Crystal, Symmetry, System, experiment, Method, Remark, Result
CaSb2Zn2, "P-3m1, no. 164", 1.5 GPa, -, TPSS, -, density of states within about 0.2 eV of the Fermi energy 0.033 states/eV per atom
Ge2TaZr, "P4/mmm, no. 123", -, -, MACE-MPA-0 (machine-learned potential), -, frequency of the lowest Γ-point optical mode (negative values denote imaginary frequencies) 58.80 1/cm
sodium telluride, "Fm-3m, no. 225", "(001) biaxial strain, ε = -0.8%", -, PET-OMat-S (machine-learned potential), -, total energy per atom referenced to zero strain 0.409 meV per atom; average in-plane stress (σ_xx + σ_yy)/2 (tensile > 0) -0.260 GPa
K2Pt, "Fm-3m, no. 225", -, -, DFT-PBEsol, -, Hill-averaged Poisson ratio 0.298; longitudinal sound speed in the polycrystalline material 2.513 km/s; transverse wave speed c_T in a polycrystalline solid 1.347 km/s; elastic Debye temperature θ_D 137.0 K
ZrV3, Fm-3m, -, -, SevenNet-0 (machine-learned potential), -, volume 15.8 A^3/atom
cubic boron arsenide, "F-43m, no. 216", "(111) biaxial strain, ε = -2.4%", "unstrained BAs (F-43m): thermal conductivity 1000 W/(m K); unstrained BAs (cubic, F-43m): thermal conductivity 1300 W/(m K); unstrained BAs (zincblende, F-43m): thermal conductivity 1180 W/(m K) (single crystal, 298 K, isotopically pure 11B, highest of many spots, time-domain thermoreflectance)", PET-OMAD-S (machine-learned potential), -, "average lattice thermal conductivity at 300 K 618.1 W/m·K; κ_ph(300 K) perpendicular to the c axis 633.5 W/m·K; c-axis lattice thermal conductivity at 300 K 587.1 W/m·K; isotopically pure lattice thermal conductivity κ_pure at 300 K, averaged over x, y and z 658.0 W/m·K"
calcium tungstate, "I41/a, no. 88", -, -, GLLB-SC, -, conduction-band effective mass 4.97 m0
Al2As3In, "I-4m2, no. 119", -, -, PET-OMat-S+D3(BJ) (machine-learned potential), -, volume 24.5 A^3/atom
fluorite-type strontium chloride, -, -, band gap 7.5 eV, PBE+D3(BJ), -, calculated energy band gap 5.21 eV
alpha-alane (aluminum hydride), -, "(0001)-plane biaxial strain: +1.5%, cell clamped out of plane", "unstrained AlH3 (R-3c): optical gap 3.72 eV (powder, UV-vis diffuse reflectance absorption edge)", HSE06@PBE, -, calculated energy band gap 3.52 eV
L10 HgPd, -, -, volume 16.95 Å³/atom (diffraction), DFT-r2SCAN, -, volume 17.7 A^3/atom
NiAs-type CuSn, -, -, -, DFT-PBEsol, -, frequency of the lowest Γ-point optical mode (negative values denote imaginary frequencies) 115.6 1/cm; phonon contribution to the basal-plane electrical resistivity at 300 K 5.019 μΩ cm; e-ph resistivity at 300 K (I ∥ c) 6.710 μΩ cm; electron-phonon coupling constant λ 0.322; electronic mean free path at T = 300 K 16.98 nm
O3-NaO2Rh, "R-3m, no. 166", -, -, DFT-PBEsol, without LO-TO splitting, highest-frequency Γ mode without LO–TO splitting 517 1/cm
rock-salt silver chloride, "Fm-3m, no. 225", -, "longitudinal speed of sound 3.114 km/s (rock salt, 295 K, Hill average of single-crystal elastic constants, ultrasonic pulse), transverse speed of sound 1.194 km/s (rock salt, 295 K, Hill average of single-crystal elastic constants, ultrasonic pulse), Debye temperature 180 K (calorimetric, fit at T near theta/2)", DFT-PBE, -, longitudinal sound speed in the polycrystalline material 3.113 km/s; transverse wave speed c_T in a polycrystalline solid 1.143 km/s; elastic Debye temperature θ_D 137.9 K
Mo2NbW, "Fm-3m, no. 225", -, -, PET-OMAD-S (machine-learned potential), -, formation energy -0.09 eV atom⁻¹
HfSiSe4, I41/amd, -, -, DFT-PBE, -, directional harmonic mean hole mass ⟨1/m_h*⟩⁻¹ 0.842 m0